Calculated properties

Q: What does GW (G0W0 from PBE) give for ordered AlP₀.₅Sb₀.₅ (R3m)?
A: The calculated energy gap is 1.14 eV.

Task: estimate the PBEsol result for GeSi4C5 (Cm) (+1.5% biaxial strain in the (100) plane).
Answer: mean atomic volume 11.0 Å³ per atom

Task: estimate the PBE result for PbSiGe₂ (P4̄m2).
Answer: wavenumber of the lowest-lying optical phonon at the Brillouin zone centre (negative if imaginary) 53.49 cm⁻¹

In the lab, Mn2AlB2 (Cmmm) shows an ordered moment of 0.71 μB (for Mn, 1.6 K, neutron powder diffraction).
Task: estimate the PBE result for manganese aluminum boride MAB phase (spins antiparallel between neighbouring (100) planes).
Answer: near-Fermi-level density of states (DOS, window half-width ≈ 0.4 eV) 0.615 states/eV per atom, largest atomic spin magnetic moment 0.000 Bohr magnetons and energy relative to the FM-initialized state 6.72 meV per Mn atom

Measurements on Ni2Si (Pnma) find a formation enthalpy of -132 kJ/mol, or -0.456 eV/atom.
Task: estimate the revTPSS result for θ-dinickel silicide.
Answer: formation energy -0.60 eV/atom

Q: What does PBEsol give for ordered Si₀.₂₅Ge₀.₇₅ (P4̄m2)?
A: The mean atomic volume is 22.2 Å³ per atom.

Q: What does HSE06@PBE give for BaSrHf₂O₆ (P4/mmm) (+1.6% biaxial strain in (001), no Poisson relaxation)?
A: The calculated direct band gap is 5.570 eV.

Q: What does PBEsol give for TaTi₃Zn₂Si₂ (Fmm2)?
A: The calculated energy gap is 0.00 eV.

Q: What does SevenNet-l3i5+D3(BJ) (machine-learned potential) give for NaInBr4 (P3m1) (-1.5% uniaxial strain along [11-20])?
A: The E_strain is 0.425 meV/atom and the axial stress under uniaxial loading (tensile positive) is -0.329 GPa.

Q: What does PBEsol give for a nanosheet of TiSTe?
A: The workfunction is 5.07 eV.

Q: What does vdW-DF-cx give for SnGe₂O₆ (C2) (keeping the SnSi₂O₆ lattice)?
A: The calculated energy gap is 2.61 eV.

Task: estimate the r²SCAN result for Nb2Se3 (P21/m) (+2.4% uniaxial strain along [100], other dimensions held).
Answer: near-Fermi-level density of states (DOS, window half-width ≈ 0.2 eV) 0.468 states/eV per atom